Formula; Space group; Theory; Remark; Computed band gap [eV]; observed
Ag2ZnSnTe4; I-42m; HSE; -; 0.4; -
Ge4S9; Pca21; HSE; -; 3.2; -
In2Ga4O9 (indium gallium oxide); P-3c1, trigonal; DD-RSH-CAM with spin-orbit coupling; -; 4.9; -
Sc15RhMo8O48; Fmm2; HSE; -; 2.4; -
BaZnAsF; P4/nmm, tetragonal; DD-RSH-CAM with spin-orbit coupling; -; 1.3; -
SbSiTe3; R-3, rhombohedral; HSE06+D3; -; 0.7; band gap = 0.6 eV (powder, optical absorption edge)
Mn-Zn compound Mn3Zn5; Cmmm, orthorhombic; r²SCAN; -; 0.0; -
Au3Sb(NO2)4(NO3)16; P-1; HSE06+D3; -; 3.2; -
Ag2InGaS4 (silver indium gallium sulfide); I-42m, tetragonal; r²SCAN; -; 0.9; -
Ta12Al3C8 (tantalum aluminum carbide); P63/mcm, hexagonal; r²SCAN; -; 0.0; -
ilmenite-type ZnGeO3; R-3, rhombohedral; optB86b-vdW; -; 2.3; -
Ag2CdGeTe2S2; C2, monoclinic; r²SCAN; -; 0.5; -
Ca4MgAl2Si3O14; P1, triclinic; HSE; -; 6.0; -
RbAg5Se3 (rubidium silver selenide); P4/nbm, tetragonal; r²SCAN; -; 0.0; -
Tl4Au6Se5; P31m; HSE; -; 1.6; -
MgAu2F8 (magnesium gold fluoride); P21/c, monoclinic; HSE; -; 4.1; -
NiIr3Si2 (nickel iridium silicide); P-4m2, tetragonal; r²SCAN; -; 0.0; -
chalcopyrite CuAlS2; -; HSE; -; 3.1; band gap = 3.5 eV (chalcopyrite)
Ga3AlO6; Cm; HSE; -; 4.6; Al0.5Ga1.5O3 (alloy, monoclinic beta, C2/m): band gap = 5.15 eV (film, XPS energy loss onset)
HgCdSbBr; Pmma, orthorhombic; HSE; -; 1.5; -
Pb3As2 (lead arsenide); R-3m, rhombohedral; HSE06 with spin-orbit coupling; -; 0.0; -
MgNb2O6; Pbcn; r²SCAN+rVV10; -; 4.1; optical gap = 4.2 eV (single crystal, 15 K, optical absorption edge)
keatite SiO2; -; DD-r²SCANH; -; 10.4; SiO2 (amorphous, fused silica): band gap = 9.0 eV (298 K)
MgAs4 (magnesium arsenide); P41212, tetragonal; G0W0 with spin-orbit coupling; -; 1.6; -
InAsO3; Pnma, orthorhombic; HSE; -; 3.3; -
Cd3BeTe4; I-42m; an optimally tuned hybrid with spin-orbit coupling; -; 2.3; -
wurtzite MgTe; P63mc, hexagonal; G0W0 with spin-orbit coupling; -; 3.9; band gap = 3.49 eV (β, wurtzite, direct)
Ca3ZnAl4O10 (calcium zinc aluminum oxide); Pca21, orthorhombic; r²SCAN; -; 4.2; -
Sc3MoN4; P2/c; r²SCAN+rVV10; -; 0.4; -
BaPr2ZnS5 (barium praseodymium zinc sulfide); I4/mcm, tetragonal; HSE; 4f levels left out; 2.1; -
Na2CdSnS4 (sodium cadmium tin sulfide); I-4, tetragonal; QSGW; -; 4.4; -
Co2ReTe4 (cobalt rhenium telluride); C2/m, monoclinic; r²SCAN+rVV10; -; 0.0; -